Calculated properties

We ran PBEsol on hexagonal CsEuTe₂ (P6₃/mmc, #194) (+2.4% strain along the [0001] axis, no transverse cell relaxation) and found that its avg. NN distance rNN is 3.328 Å, its shortest Cs–neighbor distance in the first coordination shell is 3.820 Å and its distance from Cs to its farthest first-shell neighbor is 3.820 Å.
When BaCrO4 (Pnma) is calculated with PBEsol (remark: doubtful: two programs disagree under PBEsol), the k at 193 nm is 1.615.
We ran SevenNet-l3i5 (machine-learned potential) on tetragonal Ir₃CuAl₄ (I4/mmm, #139) (I4/mmm ordering, 42% unlike pairs) and found that its volume is 14 A^3/atom.
When monoclinic BaTi₂AlO₆ (Cm, #8) (under uniaxial strain of +2% in the [001] direction) is calculated with PBEsol, the volume is 11 A^3/atom.
We ran HSE06 on trigonal ordered GaP₀.₅As₀.₅ (P3̄m1, #164) (fixed Al₂PAs cell) and found that its calculated E_gap is 0.0 eV. Experiment gives unstrained GaP0.5As0.5 (alloy, F-43m) a band gap of 2.05 eV.
When hexagonal neptunium trichloride (P6₃/m, #176) (under uniaxial strain of +0.5% in the [0001] direction) is calculated with PBEsol, the net spin moment is 1.0 μB/atom.
When rhombohedral LaNa₃Se₃ (R3̄, #148) is calculated with r2SCAN, the ΔEf is -1.7 eV atom⁻¹.
We ran WC on PtNiSi (P4/nmm) and found that its electronic density of states near the Fermi level (within about 0.2 eV) is 0.114 states/eV per atom.
We ran PET-OMat-S (machine-learned potential) on tetragonal MnFe₂Pt₂Co₅ (P4mm, #99) and found that its incompressibility is 179 GPa.
We ran MS2 on orthorhombic Mg₃YLu₂Ir₂Au (Amm2, #38) and found that its electronic density of states near the Fermi level (within about 0.2 eV) is 0.569 states/eV per atom.
When In4NP3 (P3m1) is calculated with GFN1-xTB (tight binding), the second-order elastic constant C44 is 15.65 GPa, the Poisson's ratio (Voigt–Reuss–Hill average) is 0.347, the empirically estimated Vickers hardness is 3.335 GPa, the isotropic aggregate VP is 4.432 km/s, the vt (polycrystal) is 2.143 km/s and the Debye temperature ΘD from the average sound velocity is 247.1 K.
When monoclinic La₂RhPdB₂N₂ (C2, #5) is calculated with r2SCAN, the ΔEf is -1.2 eV atom⁻¹.
We ran PET-MAD-S 1.6 (machine-learned potential) on rhombohedral Ba₃Sn₂GeF₁₈ (R32, #155) and found that its ΔEf is -3.3 eV atom⁻¹.
When orthorhombic ReFe₂Si₃ (Cmmm, #65) is calculated with MS-B86bl, the net spin moment is 0.7 μB/atom.
When CuAl2S3I (Cm) is calculated with r2SCAN, the ΔEf is -1.0 eV atom⁻¹.
When antiperovskite Sc3InN (Pm-3m) is calculated with MS2, the volume is 18 A^3/atom. As measured, it has a volume of 17.60 Å³/atom (diffraction).